First-principles data

formula; space group; system; method; remark; result; experiment
Sb2SeTe2; -; 2D slab, +1.5% uniaxial strain along a shortest lattice vector, other dimensions held; r²SCAN; -; "mean distance to the nearest neighbour 2.954 Å; height between the outermost atoms 7.198 Å; shortest distance from Sb to its first shell of neighbours 2.806 Å; longest distance from Sb to its first shell of neighbours 3.186 Å"; -
Li2TaNbO6; C2; -; PBE; doubtful; mean electron mass 4.09 electron masses; -
rutile CoF2; -; -; CHGNet 0.3.0 (machine-learned potential); -; "shear modulus (Hill average) 22.91 GPa; Young's modulus (Hill average) 62.67 GPa; elastic constant C11 94.81 GPa; elastic constant C12 70.34 GPa; elastic constant C13 66.52 GPa; elastic constant C33 119.7 GPa"; shear modulus 37.71 GPa (rutile, 298 K, Hill average from single-crystal elastic constants, ultrasonic pulse)
HfZrGe2O8; Pmm2; at 4 GPa; PBE+D3(BJ); -; computed band gap 1.21 eV; -
MnFePd6; P4/mmm; -; PET-OMat-S (machine-learned potential); -; energy of formation -0.19 eV per atom; -
CdZnSSe; P3m1; -; LDA; without LO-TO splitting; top optical phonon 332 cm⁻¹; -
ordered Hf0.5Ti0.5O2; I-4m2; +0.75% biaxial strain in the (001) plane; PBE; -; "lattice constant a 3.940 Å; lattice constant c 10.05 Å; density 6.180 g/cm³; mean distance to the nearest neighbour 2.000 Å; shortest distance from O to its first shell of neighbours 1.983 Å; longest distance from O to its first shell of neighbours 2.142 Å"; unstrained Hf0.5Ti0.5O2 (Pbcn): density 7.21 g/cm³
Sc2GeSiO7; Cm; +1.6% biaxial strain in the (001) plane; PET-OMat-S (machine-learned potential); -; "energy relative to the unstrained cell 3.552 meV/atom; mean in-plane stress, positive in tension 2.896 GPa"; -
B20 MnSi; P2_13; -; PBEsol; -; "lattice constant a 4.472 Å; density 6.168 g/cm³; mean distance to the nearest neighbour 2.260 Å; shortest distance from Si to its first shell of neighbours 2.260 Å; longest distance from Si to its first shell of neighbours 2.764 Å"; a = 4.556 Å (diffraction), density 5.815 g/cm³ (FeSi type)
BeZn2; Amm2; +1% biaxial strain in the (100) plane, other dimensions held; PBE; -; "density of states within about 0.2 eV of the Fermi level 0.209 states/eV per atom; energy relative to the unstrained cell 1.310 meV/atom; mean in-plane stress, positive in tension 1.871 GPa"; -
Ga3NPAs; Cm; -1% biaxial strain in the (001) plane; PET-MAD-S 1.6 (machine-learned potential); -; "energy relative to the unstrained cell 1.973 meV/atom; mean in-plane stress, positive in tension -1.821 GPa"; -
Pb3ZrTi2O9; Cmmm; -; r²SCAN; -; energy of formation -2.56 eV per atom; -
Hg2PbSe2Te; Immm; -; PET-MAD-S 1.6 (machine-learned potential); without LO-TO splitting; top optical phonon 142 cm⁻¹; -
WMoSe2Te2; P-6m2; +2.25% uniaxial strain along [1-100], other dimensions held; LAK; -; hole mass (harmonic mean over directions) 0.993 m_e; -
hexagonal MoSi2; -; -; PBEsol; -; volume 13.3 Å³ per atom; MoSi2 (I4/mmm): volume 13.42 Å³/atom (diffraction)
SnC2O6; C222; -; LDA; -; computed band gap 1.99 eV; -